Computed values

At the r²SCAN level, Dy2Ge2Ru (C2/m, no. 12) shows an energy cost of the most favourable interchange of two atoms of different species of 2.14 eV. At the r²SCAN level, a Ge7Ti4Zn(001) slab (I-4m2, no. 119) shows a γ_surf of 1.26 J/m^2. According to r²SCAN+U, delafossite silver ferrite (R-3m, no. 166) has a mean atomic volume of 12.5 Å³ per atom. Experimentally, it has a volume of 12.39 Å³/atom (diffraction). At the r²SCAN level, Be15CuO16 (Cm, no. 8) (remark: the magnetic order is undecided) shows a maximum local magnetic moment of 0.68 μ_B, a net magnetization of 0.05 T and a FM stabilisation energy against the most favourable competing order of 0.0 meV per magnetic atom. At the r²SCAN+U with independent particles and HSE06's gap level, nickel orthosilicate spinel (gap: HSE06, wavelength: 589, thickness: 500) shows a linear absorption coefficient at a wavelength of 589 nm of 0.00 per μm, a maximum theoretical power conversion efficiency (PCE) of a solar absorber layer 500 nm thick of 0.0 %, an IPA optical dielectric constant of 3.59 and an Abbe number (νd) of 44.4. According to r²SCAN+D4, HfI6Li2 (R-3, no. 148) has a formation energy from the elements of -1.22 eV atom⁻¹. At the the study of adsorption in HSE06+D4 (starting from r²SCAN's structures) level, a N3ReSr2(10-1) slab (C2/c, no. 15) shows an energy change on hydrogen adsorption using the HSE06 hybrid functional with Grimme's D4 dispersion of -0.62 eV, an energy change on chlorine adsorption using the HSE06 hybrid functional with Grimme's D4 dispersion of -3.10 eV and a HSE06+D4 adsorption energy difference (H minus Cl) of 2.48 eV. At the r²SCAN level, a magnesium metavanadate(111) slab (C2/m, no. 12) shows a γ_surf of 0.57 J/m^2. At the r²SCAN level, half-Heusler ScNiSb (F-43m) shows a hydrogenic donor binding energy of 34.5 meV, a donor Bohr radius of 9.6 Å and a static permittivity εs in the screened Coulomb potential of a point charge of 20.7. According to r²SCAN, CuO3Y (Pnma, no. 62) has a formation energy from the elements of -2.27 eV atom⁻¹. According to r²SCAN+U, xanthiosite (Ni3(AsO4)2) (P21/c) has a mass density of 5.35 g/cm3 and an energy above the lowest-energy combination of other phases of -23 meV atom⁻¹. When it is measured, the density is 5.2 g/cm³ (xanthiosite). According to r²SCAN, Al4Co2Mn (R-3m, no. 166) has an energy cost of the most favourable interchange of two atoms of different species of 1.25 eV. According to r²SCAN, the hydrogen interstitial (H_i) in AlBe4Ni (F-43m, no. 216) has a binding energy for single-H insertion of -1.44 eV, a ΔV on adding one H atom of 4.3 Å^3 and a total magnetic moment of the cell with one extra H atom relative to the pristine cell of 0.00 μ_B. According to band alignment (HSE06, as a correction to r²SCAN+rVV10), a dicyanogen(001) slab (Pbca, no. 61) (remark: about 0.5 eV more on a face of like energy) has a HSE06 hole injection barrier from silicon at the most stable surface of 4.06 eV. At the HSE06 level, Bi2CaSe4 (R-3m, no. 166) shows a calculated E_gap of 1.73 eV. According to r²SCAN, O6SnTi2 (P-31m, no. 162) has a Wulff shape elongation of 1, a Wulff shape flatness of 1.22, a Wulff area ratio A_{hkl}/A_total for the dominant form of 72 %, a Wulff-averaged surface energy of 0.99 J/m^2, an E_f of a 5 nm nanoparticle of -2.709 eV atom⁻¹ and a Wulff shape sphericity Ψ of 0.925.